First-principles data

## La<sub>2</sub>CdPtO<sub>6</sub> [R-3], uniaxially strained by +2.4% along [1-100]
vdW-DF2 results
calculated VBM–CBM gap: 1.87 eV

## C<sub>16</sub>H<sub>10</sub>HgN<sub>4</sub>O<sub>2</sub> [P-1], pressure: 2 GPa
DFT-LDA results
calculated VBM–CBM gap: 1.58 eV

## TaO<sub>3</sub> (tantalum trioxide) [Pm-3m]
GGA-PBEsol results
calculated VBM–CBM gap: 0.00 eV

## Zn4Cd6SeSTe8 [P1], +1% biaxial strain in the (001) plane
sX-LDA results
calculated VBM–CBM gap: 1.32 eV

## Hf2ZrTiSe8 [P2]
optB88-vdW results
calculated VBM–CBM gap: 0.17 eV

## C4H8N10O8 [P-1], at 3 GPa
TASK results
calculated VBM–CBM gap: 3.03 eV

## Br [Cmce]
DD-PBE0 results
calculated VBM–CBM gap: 2.40 eV

## CoNi<sub>5</sub> [Amm2]
GGA-PBEsol results
calculated VBM–CBM gap: 0.00 eV

## Cd<sub>2</sub>SnGeAs<sub>2</sub>Sb<sub>2</sub> [P1], with the lattice vectors of Cd<sub>2</sub>SnPbAs<sub>2</sub>Sb<sub>2</sub>
GGA-PBEsol results
calculated VBM–CBM gap: 0.00 eV

## In<sub>3</sub>PAs<sub>2</sub> [P4/mmm]
DFT-LDA results
calculated VBM–CBM gap: 0.00 eV
experimental value: In3PAs2 (alloy, F-43m): band gap 0.7 eV (0 K, transmission edge and photoluminescence)

## Zr2Ru3PdSi2Ge [Amm2]
HSE06 hybrid DFT results
calculated VBM–CBM gap: 0.00 eV

## HgMg<sub>2</sub>Te<sub>3</sub> [Imm2]
HSE06 hybrid DFT results
calculated VBM–CBM gap: 2.06 eV

## NbWSe<sub>4</sub> [Pm]
HSE06+D3(BJ) results
calculated VBM–CBM gap: 0.00 eV

## TiW6Al [P4/mmm]
GGA-PBEsol results
calculated VBM–CBM gap: 0.00 eV

## Rh<sub>2</sub>CuNiAl<sub>2</sub> [Cmmm]
GGA-PBEsol results
calculated VBM–CBM gap: 0.00 eV

## Ni<sub>2</sub>Se<sub>3</sub> [R-3m], with the lattice vectors of Pd<sub>2</sub>Se<sub>3</sub>
HSE06 hybrid DFT results
calculated VBM–CBM gap: 0.00 eV

## Hf<sub>2</sub>SnS<sub>4</sub>Se<sub>2</sub> [P3m1], pressure: 1 GPa
HSE12s results
calculated VBM–CBM gap: 1.25 eV

## B<sub>6</sub>As<sub>5</sub>Sb [Cm], under biaxial strain of -1% in the (001) plane
GGA-PBEsol results
calculated VBM–CBM gap: 0.65 eV

## Mo2Ag2CoAl3 [P4mm]
HSE06 hybrid DFT results
calculated VBM–CBM gap: 0.00 eV

## PbZrO3 [R3c]
r2SCAN meta-GGA results
calculated VBM–CBM gap: 3.50 eV

## W<sub>2</sub>VS<sub>4</sub>Te<sub>2</sub> [P3m1]
rev-vdW-DF2 results
calculated VBM–CBM gap: 0.00 eV

## TiNi4Al5 [P4/mmm]
HSE06 hybrid DFT results
calculated VBM–CBM gap: 0.00 eV

## ZnNi<sub>3</sub>S<sub>4</sub> [P-43m]
HSE06 hybrid DFT results
calculated VBM–CBM gap: 0.00 eV

## AsNO [I2<sub>1</sub>2<sub>1</sub>2<sub>1</sub>], with the lattice vectors of PNO
DD-r2SCANH results
calculated VBM–CBM gap: 5.47 eV